PBE+D3 gives rock-salt SrS (sheared by +1.5% between the [001] and [110] axes) an orientationally averaged effective hole mass (harmonic average) of 0.525 mₑ, a strain energy of 0.473 meV atom⁻¹ and a shear stress of 0.372 GPa.
In the lab, BeO (P63mc) shows a shear modulus of 161.8 GPa (bromellite, ultrasonic), a Young's modulus of 386 GPa (hexagonal, 293 K), a C11 of 470 GPa (bromellite) and a C12 of 125 GPa (from X-ray data). PBEsol gives wurtzite BeO in P63mc an orientationally averaged effective hole mass (harmonic average) of 1.044 mₑ, an isotropic shear modulus μ (Hill approximation) of 155.8 GPa, a Hill-averaged Young's modulus of 378.1 GPa, a single-crystal elastic constant C11 of 440.8 GPa and a single-crystal elastic constant C12 of 127.2 GPa.